* Zr₂ZnAl (space group #139): PBEsol formation energy from the elements -0.4 eV/atom
* LiSiNO (space group Pmmn): HSE06 (remark: doubtful: it includes the strain energy of another functional's geometry) formation energy from the elements -1.7 eV/atom
* Rb₂Li₂ThO₄ (space group #12): LDA formation energy from the elements -2.6 eV/atom
* AgInSb₂ (space group #25): PBEsol formation energy from the elements 0.1 eV/atom
* HfSnTe₃S (space group #2): rev-vdW-DF2 (remark: doubtful: it includes the strain energy of another functional's geometry) formation energy from the elements -0.6 eV/atom
* TaNbC₂ (space group #59): PBEsol formation energy from the elements -0.7 eV/atom
* HfPdCuSn (space group #216): r2SCAN formation energy from the elements -0.4 eV/atom
* CaSiF₆ (calcium fluosilicate) (space group #148): r2SCAN formation energy from the elements -3.8 eV/atom [expt.: CaSiF6 (tetragonal): formation enthalpy -3.659 eV/atom (298.15 K)]
* Li₃PO₄ (lithium orthophosphate) (space group #215): PBEsol formation energy from the elements -2.3 eV/atom [expt.: Li3PO4 (phase not stated): formation enthalpy -2095.8 kJ/mol (298.15 K)]
* CdZn₅S₄Te₂ (space group #156): WC formation energy from the elements -0.6 eV/atom
* InAl₄SbAs₄ (space group #44): AM05 formation energy from the elements -0.3 eV/atom
* Mg₄SeTe₃ (space group #121): LDA formation energy from the elements -0.9 eV/atom
* PdSnSb₂ (space group #65): HSE06 formation energy from the elements -0.2 eV/atom
* SrMo₂Si₂C (space group #123): LAK formation energy from the elements -0.2 eV/atom
* BiAgSeS (space group #156): SevenNet-0 (machine-learned potential) formation energy from the elements -0.3 eV/atom
* FeMn₃B₂ (space group #42): PBEsol formation energy from the elements -0.5 eV/atom
* Ba₂Sr₂Li₃AgAs₄ (space group #44): LDA (remark: doubtful: it includes the strain energy of another functional's geometry) formation energy from the elements -1.0 eV/atom
* AlGeO3 (space group P-31m): MS-PBEl formation energy from the elements -2.3 eV/atom
* Co₂Si (dicobalt silicide) (space group #189): revTPSS (remark: doubtful: it includes the strain energy of another functional's geometry) formation energy from the elements -0.4 eV/atom [expt.: Co2Si (Pnma): formation enthalpy -123 kJ/mol (give or take 0.021, at 298 K, by Knudsen effusion mass spectrometry)]
* MgHf₃C₄ (space group #221): HSE06 formation energy from the elements -0.4 eV/atom
* TiIrGeSi (space group #99): PET-OMat-S (machine-learned potential) formation energy from the elements -0.4 eV/atom
* Cu₄Sn₂S₂Te₃Se (space group #1): r2SCAN formation energy from the elements -0.2 eV/atom
* Cd3Pt4In (space group I4/mmm): PET-OMAD-S (machine-learned potential) formation energy from the elements -0.4 eV/atom
* Ca₂AuP (space group #160): r2SCAN formation energy from the elements -1.0 eV/atom